Simulation summary

## caesium thiocyanate (CsSCN) (Pnma)
DFT-r2SCAN results
a-axis length: 8.060 angstrom
length of lattice vector b: 6.307 angstrom
c: 8.409 angstrom
experiment: a = 7.978, b = 6.332, c = 8.332 Å (diffraction, on the paper's own axes)

## orthorhombic lanthanum iron oxide
revPBE results
formation energy from the elements: -2.26 eV atom⁻¹
experiment: formation enthalpy -1374 kJ/mol (298 K)

## NaBrO3 (P213)
vdW-DF2 results
polycrystalline shear modulus G: 18.5 GPa
orientation-averaged Young's modulus: 46.5 GPa
isotropic Poisson ratio ν: 0.256
c$_{11}$: 60.0 GPa
c$_{12}$: 17.6 GPa
c$_{13}$: 17.6 GPa
experiment: shear modulus 16.68 GPa (cubic, single crystal, 298 K, Hill average of single-crystal constants, adiabatic, ultrasonic pulse), Poisson's ratio 0.265 (cubic, single crystal, 298 K, Hill average of single-crystal constants, adiabatic, ultrasonic pulse), C11 54.5 GPa (cubic, single crystal, 298 K), C12 17 GPa (single crystal, 298 K, ultrasonic)

## B2 nickel monoaluminide (Pm$\bar{3}$m)
r2SCAN+D4 results
V/N: 11.6 Å^3/atom
experiment: volume 11.96 Å³/atom (diffraction)

## cubic BaSnO3 (Pm-3m)
DFT (LDA) results
electronic contribution to the dielectric constant: 4.78
experiment: electronic permittivity 4.3 (cubic perovskite, single crystal, 300 K, spectroscopic ellipsometry)

## antifluorite K2O (Fm-3m)
r2SCAN0 results
formation energy from the elements: -1.11 eV atom⁻¹
experiment: formation enthalpy -86.4 kcal/mol, or -1.25 eV/atom (anti-fluorite, 298 K)

## thallous selenate (Tl$_2$SeO$_4$) (Pnma)
vdW-DF-cx results
formation energy from the elements: -0.83 eV atom⁻¹
experiment: formation enthalpy -151 kcal/mol (298 K)

## bcc elemental tantalum
r2SCAN+rVV10 results
bulk modulus K: 208 GPa
experiment: bulk modulus 191 GPa (bcc)

## hercynite (ferrous aluminate)
r2SCAN+U results
spin magnetic moment of Fe: 3.31 μ_B

## wolframite-type ferrous tungstate
optB88-vdW results
formation energy from the elements: -2.03 eV atom⁻¹
experiment: formation enthalpy -274.1 kcal/mol (298 K)

## Ba$_4$Ag$_3$Ge$_{20}$ (Pm$\bar{3}$n)
optB88-vdW results
a-axis length: 10.972 angstrom
experiment: a = 10.84 Å (diffraction)

## B1 calcium monosulfide
r2SCAN-L results
long-wavelength transverse optical (TO) phonon frequency: 231 cm^-1
experiment: zone-centre TO phonon 229 cm⁻¹